First-principles data

When unstrained Al1 As1 (zinc blende, F-43m) is measured, the highest zone-centre phonon is 363 cm⁻¹ (Raman). At the RPBE+D4 level, Al1 As1 (lattice fixed to that of AlP) (remark: without LO-TO splitting) shows a highest Γ-point phonon frequency of 418 cm-1.
According to MACE-MPA-0 (machine-learned potential), Cu1 O3 Sn1 (R-3) (remark: not the ground state; without LO-TO splitting) has a highest Γ-point phonon frequency of 523 cm-1.
As measured, unstrained LiF (Fm-3m) has a highest zone-centre phonon of 305.2 cm⁻¹. According to RPBE+D3, LiF (Fm-3m) (-0.5% biaxial strain in the (001) plane) (remark: without LO-TO splitting) has a highest Γ-point phonon frequency of 264 cm-1.
At the EAM (force field) level, Al1 Co1 Cu1 (Fmmm) (remark: doubtful: it relaxed to a cell whose proportions differ from the given one's by over 8%; without LO-TO splitting) shows a highest Γ-point phonon frequency of 338 cm-1.
At the DFT-PBEsol level, Al1 B2 Re2 (Cmmm) (remark: without LO-TO splitting) shows a highest Γ-point phonon frequency of 769 cm-1.
According to DFT-PBE, stishovite-type BeF2 (remark: without LO-TO splitting) has a highest Γ-point phonon frequency of 723 cm-1.
According to PET-OMat-S (machine-learned potential), K1 O2 S1 Ta1 (P4mm) (remark: without LO-TO splitting) has a highest Γ-point phonon frequency of 530 cm-1.
Measurements on unstrained Ca1 F2 (fluorite, Fm-3m) find a highest zone-centre phonon of 323 cm⁻¹ (single crystal, 300 K, Raman spectroscopy). According to DFT-PBE, Ca1 F2 (Fm-3m) (-0.75% axial strain in the [110] direction) (remark: without LO-TO splitting) has a highest Γ-point phonon frequency of 310 cm-1.
According to DFT-PBEsol, ordered Sc0.25Ga0.25Al0.5N (P-42m) (remark: without LO-TO splitting) has a highest Γ-point phonon frequency of 699 cm-1.
According to DFT-PBE, InHF2 (P4/mmm) (+3% biaxial strain in the (001) plane) (remark: without LO-TO splitting) has a highest Γ-point phonon frequency of 1744 cm-1.
According to DFT-PBE, a two-dimensional (2D) nanosheet of Hf1 S1 Te1 (biaxially strained in plane by +1.2%) (remark: without LO-TO splitting) has a highest Γ-point phonon frequency of 276 cm-1.
According to PET-OMat-S (machine-learned potential), Fe1 Nb1 O8 V2 (C2/m) (remark: not the ground state; without LO-TO splitting) has a highest Γ-point phonon frequency of 781 cm-1.
At the DFT-PBEsol level, ordered Sc0.25In0.25Al0.5N (P3m1) (-3% biaxial (10-10) strain at constant perpendicular cell length) (remark: without LO-TO splitting) shows a highest Γ-point phonon frequency of 801 cm-1.
At the PET-MAD-S 1.6 (machine-learned potential) level, K1 Ni2 Se2 (I4/mmm) ((001) in-plane biaxial strain of -1%) (remark: without LO-TO splitting) shows a highest Γ-point phonon frequency of 220 cm-1.
At the PET-OMAD-S (machine-learned potential) level, Ga6P3As2Sb (P3m1) (remark: without LO-TO splitting) shows a highest Γ-point phonon frequency of 356 cm-1.
Measurements on unstrained KTaO3 (Pm-3m) find a highest zone-centre phonon of 546 cm⁻¹ (single crystal, 300 K, hyper-Raman scattering). At the DFT-PBEsol level, perovskite KTaO3 ((001) in-plane biaxial strain of -0.8%) (remark: without LO-TO splitting) shows a highest Γ-point phonon frequency of 562 cm-1.
According to PET-OMAD-S (machine-learned potential), Nb2 O8 Ta1 W1 (Cmm2) (remark: without LO-TO splitting) has a highest Γ-point phonon frequency of 801 cm-1.
At the PET-OMAD-S+D3(BJ) (machine-learned potential) level, Cd3 Se2 Te1 (Cmc2_1) (-3.6% axial strain in the [100] direction) (remark: without LO-TO splitting) shows a highest Γ-point phonon frequency of 204 cm-1.
At the SevenNet-l3i5 (machine-learned potential) level, Ir2 Pd1 Si3 (P4mm) (remark: doubtful: it relaxed to a cell whose proportions differ from the given one's by over 8%; without LO-TO splitting) shows a highest Γ-point phonon frequency of 431 cm-1.
At the DFT-PBEsol level, MgCd5Se3Te3 (P3m1) (remark: without LO-TO splitting) shows a highest Γ-point phonon frequency of 254 cm-1.
According to GFN1-xTB (tight binding), a two-dimensional (2D) nanosheet of S1 Se1 W1 (biaxially strained in plane by +1%) (remark: without LO-TO splitting) has a highest Γ-point phonon frequency of 417 cm-1.
At the DFT-PBEsol level, MgCdS2 (R-3m) (remark: without LO-TO splitting) shows a highest Γ-point phonon frequency of 281 cm-1.
At the MACE-MPA-0 (machine-learned potential) level, ordered PdRuGe0.5Si0.5 (P-6m2) (remark: without LO-TO splitting) shows a highest Γ-point phonon frequency of 291 cm-1.
At the PET-OMat-S (machine-learned potential) level, Al1 In2 P5 Sb2 (Cm) (remark: doubtful; without LO-TO splitting) shows a highest Γ-point phonon frequency of 365 cm-1.
According to PET-OMat-S (machine-learned potential), Au1 Ga1 Lu1 Sc1 (F-43m) (remark: without LO-TO splitting) has a highest Γ-point phonon frequency of 166 cm-1.
At the PET-MAD-S 1.6 (machine-learned potential) level, ScGa2AlN4 (P-42m) (remark: without LO-TO splitting) shows a highest Γ-point phonon frequency of 719 cm-1.
In experiments on unstrained TiO2 (anatase, I41/amd), the highest zone-centre phonon is 639 cm⁻¹ (powder, Raman). At the Buckingham (force field) level, anatase TiO2 (I41/amd) (+2% biaxial strain in the (001) plane) (remark: without LO-TO splitting) shows a highest Γ-point phonon frequency of 746 cm-1.
According to DFT (LDA), ordered CdTe0.25S0.75 (P-43m) (+1.6% axial strain in the [111] direction) (remark: without LO-TO splitting) has a highest Γ-point phonon frequency of 272 cm-1.
When ZnTe (zinc blende, F-43m) is measured, the highest zone-centre phonon is 177 cm⁻¹ (single crystal, 300 K, off-resonance Raman). According to MACE-MPA-0 (machine-learned potential), ZnTe (P6422) (remark: without LO-TO splitting) has a highest Γ-point phonon frequency of 178 cm-1.
At the MACE-MPA-0 (machine-learned potential) level, Cd1 Cu1 O4 Zn2 (Pm) (remark: without LO-TO splitting) shows a highest Γ-point phonon frequency of 484 cm-1.
When unstrained CdSe (zincblende, F-43m) is measured, the zone-centre TO phonon is 169 cm⁻¹ (300 K). According to PBE+D4, zinc-blende CdSe (F-43m) (-1.5% biaxial strain in the (111) plane) (remark: without LO-TO splitting) has a highest Γ-point phonon frequency of 175 cm-1.
According to EAM (force field), C15 ZrMo2 (Fd-3m) ((001) in-plane biaxial strain of -0.8%) (remark: without LO-TO splitting) has a highest Γ-point phonon frequency of 318 cm-1.